Computed values

| crystal | space group | system | method | remark | result | measured |
|---|---|---|---|---|---|---|
| rubidium lithium lutetium oxide (RbLiLu₂O₄) | R3m | - | r²SCANh | - | energy of formation -3.03 eV per atom | - |
| AsBr3Cl14 | R3 | - | r²SCAN+D4 | - | energy above competing phases 26 meV/atom | - |
| YNiIr₄ intermetallic | P6/mmm | - | r2SCAN | - | energy of formation -0.38 eV per atom | - |
| ScRhAs | Pnma | - | the RPA on formation and cohesion (on PBEsol's orbitals) | from grey As | formation energy by the RPA -1.16 eV per atom | - |
| wurtz-kesterite Li₂ZnGeSe₄ | - | - | r2SCAN | - | volume 23.4 Å³ per atom | volume 23.15 Å³/atom (296 K, diffraction) |
| Gd2SiO | R-3m | - | r2SCAN | - | energy of formation -1.70 eV per atom | - |
| BiGeTaO₆ | Pc | - | r²SCAN+rVV10 | - | volume 13.8 Å³ per atom | - |
| ZnPt(CN)6 | Fm-3m | - | r2SCAN | - | density 2.34 g/cm³; energy above competing phases 391 meV/atom; cohesive energy 5.53 eV/atom | - |
| ZrMnSb | F-43m | - | PBE | - | energy of formation -0.21 eV per atom | - |
| LiCu3S2 | R3m | no spin | r²SCAN+rVV10 | - | calculated band gap 0.12 eV | - |
| DyPt₂Al intermetallic | P6₃/mmc | - | r2SCAN | - | energy of formation -1.29 eV per atom | - |
| Ba₁₄Mn₁₅GeO₃₅ | F23 | - | r²SCAN+U | - | density 5.15 g/cm³; energy above competing phases 99 meV/atom | - |
| potassium magnesium zinc phosphide (KMg₂Zn₂P₃) | R-3m | - | r²SCAN+rVV10 | - | density 3.04 g/cm³; energy above competing phases -27 meV/atom; cohesive energy 2.97 eV/atom | - |
| NiVO3 | Pnma | - | r²SCAN+rVV10 | - | calculated band gap 0.83 eV | - |
| sodium chromium technetium oxide (NaCrTc₂O₆) | Cm | - | r²SCAN+U | - | volume 13.1 Å³ per atom | - |
| Y₂Ni₂In intermetallic | P4/mbm | - | r2SCAN | - | volume 19.9 Å³ per atom | - |